Computed values

wurtzite zinc selenide (P6₃mc, no. 186) | r²SCAN | calculated band gap: 1.92 eV [expt.: band gap = 2.8 eV (wurtzite)]
zirconium titanium silicide ZrTiSi₄ (C2/m, no. 12), -0.5% biaxial strain in the (010) plane | r²SCAN | longest distance from Si to its first shell of neighbours: 2.892 Å | strain normal to the (010) plane: 0.320 %
indium sodium oxide InNaO (P4/mmm, no. 123) | AM05 | density of states within about 0.2 eV of the Fermi level: 0.211 states/eV per atom | mean Fermi velocity: 5.982 10⁵ m/s
LiNbO₃ (lithium niobate) (R3m, no. 160) | PBEsol+SOC | calculated band gap: 2.64 eV [expt.: LiNbO3 (R3c): band gap = 4.0 eV (approximate)]
face-centered cubic palladium | PW91 | elastic constant C44: 60.07 GPa [expt.: C44 = 71.7 GPa (at room temperature, on a single crystal)]
sodium lithium tantalum oxide NaLiTa₂O₆ (R32, no. 155) | SevenNet-l3i5 (machine-learned potential) (remark: without LO-TO splitting) | highest zone-center phonon: 899 cm-1
Ti-Ta-Re compound TiTaRe₂ (Pmmm, no. 47) | r²SCAN | density of states within about 0.2 eV of the Fermi level: 0.452 states/eV per atom | mean Fermi velocity: 6.427 10⁵ m/s
tetragonal tungsten trioxide (P4/nmm, no. 129), +1.5% uniaxial strain along [001] | PBEsol (remark: doubtful) | electron effective mass: 0.24 m_e [expt.: unstrained WO3 (P21/c): electron mass = 0.9 m_e (298 K, approximate value)]
iridium platinum palladium silicide IrPt₂PdSi₄ (Pm, no. 6), +2% biaxial strain in the (001) plane, other dimensions held | r²SCAN | mean distance to the nearest neighbour: 2.424 Å | shortest distance from Pd to its first shell of neighbours: 2.430 Å | longest distance from Pd to its first shell of neighbours: 2.974 Å
BP (boron phosphide) (F4̄3m, no. 216), on the lattice of BAs | PBEsol | calculated smallest direct gap: 3.169 eV [expt.: BP (F-43m): smallest direct gap = 4.25 eV (film, photo- and electroreflectance)]
h-BN (P63/mmc) | PET-OMat-S (machine-learned potential) (remark: doubtful: it includes the strain energy of another functional's geometry) | formation energy: -1.31 eV/atom [expt.: formation enthalpy = -254.4 kJ/mol (hexagonal, 298 K)]
TiSi₃Ge₄ (P4̄3m, no. 215) | revTPSS | formation energy: 0.26 eV/atom
CdTiO3 (Pm-3m), on the lattice of CdZrO3 | MS2 | density of states within about 0.2 eV of the Fermi level: 0.039 states/eV per atom
diamond (carbon) | PBE+SOC | volume: 5.8 Å³/atom [expt.: volume = 5.67 Å³/atom (diffraction)]
platinum thallium bismuth bromide Pt₄Tl₂Bi₃Br₃, sheet, on the lattice of Pt4Tl2Bi3I3 | vdW-DF-cx (remark: doubtful) | ionization potential: 5.09 eV
Ta3WMo2 (Amm2), -1.5% uniaxial strain along [010] | PBEsol | density of states within about 0.2 eV of the Fermi level: 0.668 states/eV per atom | energy relative to the unstrained cell: 2.608 meV/atom | uniaxial stress, positive in tension: -3.089 GPa
Nb2O5 (Cmmm), -1.2% uniaxial strain along [100] | SevenNet-l3i5 (machine-learned potential) | energy relative to the unstrained cell: 1.181 meV/atom | uniaxial stress, positive in tension: -2.156 GPa
Al8PAs7 (Pm) | MS2 | electron effective mass: 0.32 m_e
Co₂Ni₂GeSi₃ (Pm, no. 6), +0.8% biaxial strain in the (001) plane | PBE | lattice constant a: 5.313 Å | lattice constant b: 3.242 Å | lattice constant c: 5.807 Å | density: 6.510 g/cm³ | mean distance to the nearest neighbour: 2.302 Å | shortest distance from Si to its first shell of neighbours: 2.275 Å
Fe-Pt-Pd-Ni compound FePtPdNi (R3m, no. 160), +1% biaxial strain in the (10-10) plane | EAM (force field) | volume: 13.2 Å³/atom
MoNiSi2 (P4/mmm) | r²SCAN | density of states within about 0.2 eV of the Fermi level: 0.342 states/eV per atom | mean Fermi velocity: 5.482 10⁵ m/s
Sn₄SiGe₃ (Pm, no. 6) | PBEsol | volume: 28.6 Å³/atom
zinc-blende aluminum arsenide (F4̄3m, no. 216), +2% biaxial strain in the (111) plane, other dimensions held | PBE | mean distance to the nearest neighbour: 2.498 Å | shortest distance from Al to its first shell of neighbours: 2.498 Å | longest distance from Al to its first shell of neighbours: 2.519 Å
hafnium niobium carbide Hf₃Nb₂C₅ (R3̄m, no. 166) | PBEsol | volume: 11.7 Å³/atom